Simulation summary

Formula & Symmetry & System & Method & Calculated bandgap [eV] & experiment \\
\hline
AlInP2 & P3m1, No. 156 & (11-20)-oriented surface, 14.0 Å slab & HSE06@PBE & 2.0 & In0.5Al0.5P (zincblende random alloy, F-43m): smallest direct gap = 2.6 eV (film, low-temperature optical absorption) \\